First-principles data

Compound; System; Theory; Result; measured
monoclinic zinc diarsenide (001) surface; 11.7 Å thin film; HSE06 hybrid DFT; theoretical Eg 0.73 eV; bulk ZnAs2 (monoclinic, P21/c): band gap 1.05 eV (exciton optical spectroscopy)
AgInPtSc; thin (110)-oriented layer, about 12 Å thick, with gold in place of the outermost silver; GGA-PBEsol; "avg. NN distance rNN 2.764 Å; z_max − z_min of the atomic positions 9.687 Å; distance from a substituent to the closest unsubstituted atom of the slab 2.833 Å"; -